Computed values

When TaYO4 (P2/c) is measured, the optical gap is 5.1 eV (at an unstated temperature, from absorption and luminescence, on a powder).
Task: estimate the DFT-HSE06 result for TaYO4 (Cmc2_1).
Answer: calculated energy gap 5.17 eV